Simulation summary

GeCSn14 (F-43m) / r²SCAN / density of states N(E) averaged over approximately EF ± 0.4 eV: 0.216 states/eV per atom / ΔH_mix relative to GeSn7 (P-43m) and CSn7 (P-43m): 13.30 meV per atom
Sn2H, sheet, Cl-terminated in place of the outermost H / GGA-PBE (remark: doubtful) / work function φ: 6.26 eV
LaCu2Sn2 (P4/nmm) / GGA-PBEsol / E_form: -0.51 eV per atom
CuPt (P4/mmm), (110) surface, 5.9 Å film / LDA / density of states N(E) averaged over approximately EF ± 0.2 eV: 1.055 states/eV per atom
Sn2Ge3Si3 (R3m), Ga substituting for Ge (next to 1 Si and 3 Sn), 16.7% Ga / GGA-PBEsol / a-axis length: 4.066 Å / length of lattice vector c: 40.85 Å / doped-site bond distance d_avg, averaged over the 4 nearest neighbours: 2.585 Å / relative change in mean atomic volume: -0.281 %
NiAgCu2Al2 (P4mm), (110) facet, thickness t = 8.6 Å / GGA-PBE (remark: doubtful) / density of states N(E) averaged over approximately EF ± 0.2 eV: 0.347 states/eV per atom
Ge3Si3N8 (C2), B substituting for Si (site 2 of 2), 1 in 6 / LDA (remark: doubtful: the moment doesn't fit the electron count, so bands are partly filled on this k-mesh) / M_tot per cell: 0.850 μ_B / maximum site-projected spin moment: 0.092 μ_B
IrCoSi2 (P2_1), neutral antisite silicon on the cobalt sublattice (Si(Co)), 32-atom cell, μi = μi(pure element) / MACE-MPA-0 (machine-learned potential) / formation enthalpy: 2.93 eV
10H-lead diiodide (P3m1), sheet, 2 monolayers / r2SCAN+D3(BJ) / energy of cleavage: 0.17 J/m^2
Fe3Co2Pt (P2/m) / GGA-PBE / shortest interatomic distance d_min: 2.408 Å
CoP2 (cobalt diphosphide) (P2_1/c), (010) facet, thickness t = 5.5 Å / GGA-PBE / computed lowest direct band-gap energy E_dir: 0.560 eV; vs experiment: bulk CoP2 (P21/c): band gap 0.34 eV (powder, temperature dependence of resistivity)
Nb3WC4 (Pm-3m), neutral antisite tungsten on the niobium sublattice (W(Nb)), 32-atom cell, μi = μi(pure element) / SevenNet-l3i5 (machine-learned potential) / formation enthalpy: 1.19 eV
WMoS2Se2 (P-6m2), neutral antisite sulfur on the molybdenum sublattice (S(Mo)), 24-atom cell, μi = μi(pure element) / PBE+D3(BJ) / formation enthalpy: 5.03 eV
LaYO3 (lanthanum yttriate) (P3m1), (11-20) facet, thickness t = 7.6 Å / GGA-PBEsol / surface energy γ: 1.15 J/m^2
PbCl2-type barium dibromide, (001) facet, thickness t = 14.8 Å / PBEsol+D3(BJ) / computed lowest direct band-gap energy E_dir: 4.749 eV
YPdAl (P31m), neutral Al vacancy, 27-atom cell, from the pure elements / r²SCAN / formation enthalpy: 1.88 eV
OsRu3B8 (Amm2) / GGA-PBE / density of states N(E) averaged over approximately EF ± 0.4 eV: 0.229 states/eV per atom
rutile titania (P4_2/mnm), indium-for-titanium substitution (In(Ti)), biaxial ε∥ = +1.2% on (001), doping level 1/8 / r²SCAN (remark: doubtful: it includes the strain energy of another functional's geometry) / substitution energy E_sub: 6.65 eV
In4GaAlN6 (P3m1), sulfur-for-nitrogen substitution (S(N)) (site 4 of 6), 1 of 18 replaced / MACE-MPA-0+D3(BJ) (machine-learned potential) / substitution energy E_sub: 0.60 eV
Zr3WRu2Si3 (Amm2) / GGA-PBE / density of states N(E) averaged over approximately EF ± 0.2 eV: 0.391 states/eV per atom / GH: 107.1 GPa / E_Hill: 270.7 GPa / isotropic Poisson ratio (VRH): 0.263 / longitudinal sound velocity vl (polycrystalline): 6.287 km s⁻¹ / aggregate shear-wave velocity VS: 3.563 km s⁻¹
L12 VPt3, iron-for-vanadium substitution (Fe(V)), 1 of 8 replaced / r²SCAN (remark: doubtful: it includes the strain energy of another functional's geometry) / substitution energy E_sub: 0.84 eV
CoNiSi2 (Pmn21), Sb substituting for Si (site 2 of 2), under -1.5% of biaxial strain in the (100) plane (on the ordered crystal's own axes), 6.25% Sb / GGA-PBEsol / density of states N(E) averaged over approximately EF ± 0.4 eV: 0.314 states/eV per atom
In2PSb (R3m) / PBE+D3(BJ) (remark: doubtful: it includes the strain energy of another functional's geometry) / E_form: -0.07 eV per atom
wurtzite ZnSe (P63mc), (11-20) surface, 11.9 Å film / HSE06+D3(BJ) / computed band gap Eg: 3.05 eV; vs experiment: bulk ZnSe (wurtzite, P63mc): band gap 2.8 eV (300 K, direct)
δ′-dititanium nitride / GGA-PBE / mean atomic volume: 12.7 A^3/atom; vs experiment: volume 12.58 Å³/atom (diffraction)
Zn3SSeTe (P3m1), (11-20) facet, thickness t = 8.1 Å / PBE0@PBE / electron affinity (EA): 2.94 eV
alpha-MgH2 (P42/mnm) / GGA-PBE / mean atomic volume: 10.2 A^3/atom; vs experiment: volume 10.27 Å³/atom (diffraction)
PbGe2 (P-6m2) / PET-OMat-S (machine-learned potential) / mean atomic volume: 30.2 A^3/atom
MgZnSe2 (P6_3mc), (10-10) facet, thickness t = 7.2 Å / GGA-PBE / electron affinity (EA): 4.07 eV
Mg2CdZnTe4 (P3m1), neutral cadmium vacancy (V(Cd)), 32-atom cell, μi = μi(pure element) / MACE-MPA-0 (machine-learned potential) / formation enthalpy: 1.66 eV
BaCu (P6_3/mmc) / GGA-PBE / a-axis length: 4.494 Å / length of lattice vector c: 16.65 Å / mass per unit volume: 4.581 g/cm³ / mean nearest-neighbour distance: 2.965 Å / shortest interatomic distance d_min: 2.595 Å; vs experiment: a = 4.499, c = 16.25 Å
3R-MoSe2 (R3m), sheet, 4 layers / rVV10 (remark: doubtful) / ionisation energy: 5.10 eV